Calculated properties

Th2CdAl3 in P6/mmm was studied in r²SCAN, where its cell volume per atom equals 24.1 Å3/atom. Within GGA-PBE, sodium lanthanum oxide in R-3m, No. 166 is found to have a cell volume per atom of 16.5 Å3/atom. Within GGA-PBE, Ca4LaMg4In in P4/m is found to have a cell volume per atom of 30.7 Å3/atom. Within r2SCAN+rVV10, Ba2ThO4 in Pbam, No. 55 is found to have a cell volume per atom of 19.1 Å3/atom. Within HSEsol, K2NaInP2 in Ibam, No. 72 is found to have a cell volume per atom of 26.7 Å3/atom. Experiment gives it a volume of 27.34 Å³/atom (diffraction). Li2Cr3OsO8 in R-3m was studied in r²SCAN, where its cell volume per atom equals 10.3 Å3/atom. Within r²SCAN, lithium vanadyl silicate in P4/nmm, No. 129 is found to have a cell volume per atom of 9.9 Å3/atom. Measurements on it find a volume of 9.98 Å³/atom (293 K, diffraction). Within r²SCAN, KMn2Sb2 in I4/mmm is found to have a cell volume per atom of 27.0 Å3/atom. Cr2NiP in I-4, No. 82 was studied in r²SCAN, where its cell volume per atom equals 12.4 Å3/atom. Within r2SCAN+rVV10, CsP2N3F2 in P31m is found to have a cell volume per atom of 15.2 Å3/atom. Within GGA-PBE, rubidium ferrite in I-42d, No. 122 is found to have a cell volume per atom of 17.3 Å3/atom. Measurements on RbFeO2 (Pbca) find a volume of 16.86 Å³/atom (298 K, diffraction). alpha-lithium boron nitride was studied in r2SCAN+rVV10, where its cell volume per atom equals 9.2 Å3/atom. When Li3BN2 (P42/mnm) is measured, the volume is 9.45 Å³/atom (diffraction). Y2In in P63/mmc was studied in GGA-PBE, where its cell volume per atom equals 28.5 Å3/atom. In experiments on it, the volume is 28.26 Å³/atom (diffraction). Within GGA-PBE, Cs3Ni2Cl7 in I4/mmm, No. 139 is found to have a cell volume per atom of 28.0 Å3/atom. Within r²SCAN, NaLiB2O4 in P2_1/c, No. 14 is found to have a cell volume per atom of 9.8 Å3/atom. SnGe8Si in I-4m2, No. 119 (ISPIN = 1) was studied in r²SCAN, where its cell volume per atom equals 23.6 Å3/atom. Ca2Au3Zn14 in R3m, No. 160 was studied in r²SCAN, where its cell volume per atom equals 16.3 Å3/atom. AgBiSn2Se4 in Cm, No. 8 was studied in HSEsol, where its cell volume per atom equals 25.5 Å3/atom. LiAgF3 in Im-3 was studied in r²SCAN, where its cell volume per atom equals 10.9 Å3/atom. Within r²SCAN, AgCd2F6 in C2/m is found to have a cell volume per atom of 13.3 Å3/atom. Within r²SCAN, Mg2Ti2NbN5 in I4_1/a, No. 88 (ISPIN = 1) is found to have a cell volume per atom of 9.9 Å3/atom. Lu2SnTe4 in P2/c, No. 13 was studied in r2SCAN+rVV10, where its cell volume per atom equals 33.4 Å3/atom. Cs2SrCaBi2 in P-4m2, No. 115 was studied in r2SCAN+rVV10, where its cell volume per atom equals 46.8 Å3/atom. Within r2SCAN+U, epsilon-silver vanadium oxide is found to have a cell volume per atom of 12.3 Å3/atom. Experiment gives it a volume of 12.13 Å³/atom (diffraction). cubic strontium chloride was studied in r2SCAN0, where its cell volume per atom equals 28.3 Å3/atom. When SrCl2 (Fm-3m) is measured, the volume is 28.23 Å³/atom (diffraction). Mg3Mn2VO6 in C2/m, No. 12 was studied in PBE+U, where its cell volume per atom equals 10.3 Å3/atom. Within r2SCAN+rVV10, RaIBr in Pnma is found to have a cell volume per atom of 39.4 Å3/atom. Sc2Os3Si in P6_3/mmc, No. 194 was studied in r²SCAN, where its cell volume per atom equals 16.0 Å3/atom. YAgMnBr6 in Pnn2, No. 34 was studied in r2SCAN+U+rVV10, where its cell volume per atom equals 28.6 Å3/atom. Within GGA-PBE, silver(II,III) oxide in P2_1/c, No. 14 is found to have a cell volume per atom of 13.9 Å3/atom. In the lab, Ag3O4 (P21/c) shows a volume of 12.84 Å³/atom (diffraction). Within r²SCAN, LaRu2Ge2 in I4/mmm, No. 139 is found to have a cell volume per atom of 18.9 Å3/atom. Li3Ni5Ge2 in R-3m, No. 166 was studied in r²SCAN, where its cell volume per atom equals 11.0 Å3/atom.